Simulation summary

| Formula | Space group | System | measured | Theory | Result |
|---|---|---|---|---|---|
| Y2SiCl2 | R-3m | temperature: 600, bands: hse06, carriers: electrons, doping: 20 | - | AMSET (r²SCAN's bands fitted to HSE06's, with spin-orbit coupling) | mobility of electrons at 600 K by AMSET 71 cm²/(V s); mobility of electrons at 600 K by AMSET along the second-best axis 105 cm²/(V s); share of polar phonons in the pure crystal's scattering of electrons at 600 K 91 %; rate at which polar phonons scatter electrons in the pure crystal at 600 K 63.6 per ps; mobility with 10²⁰ electrons per cm³ at 600 K by AMSET 67 cm²/(V s); conductivity with 10²⁰ electrons per cm³ at 600 K by AMSET 1084 S/cm |
| orthorhombic cesium oxide Cs2O | Pbcn | - | Cs2O (R-3m): volume 33.10 Å³/atom (diffraction) | r²SCAN+rVV10 | volume 30.5 Å³/atom |
| monoclinic sodium actinium antimonide NaAcSb2 | P21/m | element: Sb | - | r²SCAN, with a core hole | mean Sb 3d5/2 binding energy with a core hole 526.86 eV; range of the Sb 3d5/2 binding energies over the sites 1.15 eV |
| HgZnCl4 | I-4 | - | - | HSE06 | calculated band gap 3.92 eV |
| LiGa2SbO6 | R3 | - | - | HSE06 | calculated band gap 4.27 eV |
| tetragonal copper indium tin selenide CuInSnSe4 | I-4 | - | - | r²SCAN with spin-orbit coupling | share of the conduction edge's spins on one axis in r2SCAN 50 %; spin splitting at the conduction edge in r2SCAN 1 meV; spin splitting at the valence edge in r2SCAN 0.000 meV; split-off energy of the valence edge in r2SCAN 0.180 eV; Rashba coefficient of the conduction edge in r2SCAN 0.17 eV Å |
| monoclinic CsSe3Te | P21/c | - | - | r²SCAN+rVV10 | volume 33.5 Å³/atom |
| CrP4 | C2/c | - | - | PBEsol | volume 14.5 Å³/atom |
| monoclinic B3Cd4O10Y | Cm | - | volume 11.94 Å³/atom (293 K, diffraction) | r²SCAN | volume 11.9 Å³/atom |
| monoclinic Br2GeH3N | Cm | - | - | the Bethe-Salpeter equation (on r²SCAN's bands) | binding energy of the lowest singlet exciton by the Bethe-Salpeter equation 0.713 eV; height of the first bright exciton above the lowest singlet 0.000 meV; total oscillator strength of the first bright exciton 2.61 per nm³; height of the lowest singlet exciton above the lowest triplet 620.2 meV |
| RaGaSiH | P3m1 | - | - | r²SCAN | volume 22.1 Å³/atom |
| monoclinic chromium ruthenium phosphide CrRuP4 | P2/m | - | - | r²SCAN, averaged at 300 K | mean hole mass 1.33 mₑ |